First-principles data

compound; symmetry; functional; remark; result; measured
Sr3In2O5F2; I4/mmm; r2SCAN; -; "band gap pressure coefficient 39.3 meV/GPa; calculated band gap volume deformation potential -4.31 eV; calculated volume deformation potential of the minimum direct band gap -7.85 eV; hydrostatic bulk modulus 110 GPa"; -
orthorhombic calcium magnesium oxide Ca3MgO4; Pmmm, #47; r2SCAN; -; "band gap pressure coefficient -4.5 meV/GPa; calculated band gap volume deformation potential 0.57 eV; calculated volume deformation potential of the minimum direct band gap 0.42 eV; hydrostatic bulk modulus 125 GPa"; -
monoclinic barium yttrium cobalt oxide Ba6Y2Co4O15; P2/c, #13; r²SCAN+U; -; "band gap pressure coefficient 4.2 meV/GPa; calculated band gap volume deformation potential -0.38 eV; calculated volume deformation potential of the minimum direct band gap -0.65 eV; volume scaling exponent of the magnetic moment 0.11; hydrostatic bulk modulus 91.8 GPa"; -
Ga2S3; P6122; r2SCAN; -; "band gap pressure coefficient 117 meV/GPa; calculated band gap volume deformation potential -4.50 eV; calculated volume deformation potential of the minimum direct band gap -4.50 eV; hydrostatic bulk modulus 38.5 GPa"; Ga2S3 (Cc): bulk modulus = 49 GPa (powder, high-pressure X-ray diffraction data of Lai et al.)
monoclinic Pb(OH)Cl; C2/m, #12; r²SCAN+rVV10; -; "band gap pressure coefficient -32.7 meV/GPa; calculated band gap volume deformation potential 1.21 eV; calculated volume deformation potential of the minimum direct band gap 1.20 eV; hydrostatic bulk modulus 36.8 GPa"; -
rhombohedral RbBO2; R-3c, #167; r2SCAN; -; "band gap pressure coefficient 148 meV/GPa; calculated band gap volume deformation potential -4.22 eV; calculated volume deformation potential of the minimum direct band gap -4.22 eV; hydrostatic bulk modulus 28.5 GPa"; -
Ag2CuRhF6; P21/c; r2SCAN; -; "band gap pressure coefficient 1.9 meV/GPa; calculated band gap volume deformation potential -0.17 eV; calculated volume deformation potential of the minimum direct band gap -0.40 eV; hydrostatic bulk modulus 89.8 GPa"; -
orthorhombic La5Si3N9; Cmce, #64; r2SCAN; -; "band gap pressure coefficient -2.0 meV/GPa; calculated band gap volume deformation potential 0.28 eV; calculated volume deformation potential of the minimum direct band gap 0.28 eV; hydrostatic bulk modulus 144 GPa"; -
rhombohedral potassium strontium chromium oxide K2SrCr2O8; R-3m, #166; r2SCAN; -; "band gap pressure coefficient -4.7 meV/GPa; calculated band gap volume deformation potential 0.21 eV; calculated volume deformation potential of the minimum direct band gap 0.06 eV; hydrostatic bulk modulus 45.6 GPa"; -
rhombohedral sodium samarium selenide NaSmSe2; R-3m, #166; r²SCAN+rVV10; 4f levels left out; "band gap pressure coefficient -53.4 meV/GPa; calculated band gap volume deformation potential 2.21 eV; calculated volume deformation potential of the minimum direct band gap 1.28 eV; hydrostatic bulk modulus 41.3 GPa"; -
orthorhombic barium cobalt niobium oxide Ba4CoNbO8; Cmmm, #65; r²SCAN+U; -; "band gap pressure coefficient -4.1 meV/GPa; calculated band gap volume deformation potential 0.41 eV; calculated volume deformation potential of the minimum direct band gap -0.04 eV; volume scaling exponent of the magnetic moment 0.03; hydrostatic bulk modulus 101 GPa"; -
monoclinic strontium cerium thorium arsenide Sr2CeThAs4; P2/m, #10; r²SCAN+rVV10; -; "band gap pressure coefficient 11.3 meV/GPa; calculated band gap volume deformation potential -0.72 eV; calculated volume deformation potential of the minimum direct band gap -1.12 eV; hydrostatic bulk modulus 63.4 GPa"; -